InAl3P2As2 (space group R3m), under biaxial strain of -1.5% in the (0001) plane | PBEsol | average electron effective mass 0.33 m_0
Zn6S5Se (space group P3m1) | LDA | formation enthalpy -0.85 eV atom⁻¹
fluorite-type SnO2 (space group Fm-3m), on the lattice of ZrO2 | r2SCAN | G_VRH 64.07 GPa | Young's modulus E in the Hill approximation 175.0 GPa | elastic constant C11 538.6 GPa | elastic constant C12 56.46 GPa | elastic constant C44 14.39 GPa [experiment: unstrained SnO2 (P42/mnm): shear modulus 98 GPa (polycrystal, ultrasonic), Young's modulus 262 GPa (single crystal, Voigt-Reuss-Hill average of ultrasonic elastic constants)]
Pb4Sn3Te7 (space group C2/m), +1% [100] uniaxial strain | PBE | atomic volume 34.6 Å^3/atom
Ga2AlAs2Sb (space group I-4m2), +1% biaxial strain in the (001) plane | PET-MAD-S 1.6 (machine-learned potential) | lowest Γ-point phonon frequency excluding acoustic modes (imaginary reported as negative) 70.16 cm⁻¹
Hf2NbTa2C5 (space group Imm2) | PBE (remark: doubtful: the k-mesh, or the interpolation on it, may be too coarse) | density of states within about 0.2 eV of the Fermi energy 0.311 states/eV per atom
AgBiO2 (space group P4mm) | HSE06@PBE | calculated bandgap energy 1.05 eV
AgSnFe2F9 (space group C2/c) | PBE+U | formation enthalpy -2.42 eV atom⁻¹
CdZnSeTe (space group P3m1) | PBEsol | atomic volume 28.1 Å^3/atom
TiGe (space group P6_3/mmc) | r2SCAN | density of states within about 0.2 eV of the Fermi energy 0.286 states/eV per atom
HfSiC2 (space group P3m1), +1% uniaxial strain along [0001] | MACE-MPA-0 (machine-learned potential) (remark: doubtful: it relaxed to a cell whose proportions differ from the given one's by over 8%) | atomic volume 13.1 Å^3/atom
cubic perovskite barium titanate, under biaxial strain of -4.5% in the (001) plane | MACE-MPA-0 (machine-learned potential) | strain-induced change in total energy 60.15 meV/atom | half-trace of the in-plane stress tensor (compression negative) -17.89 GPa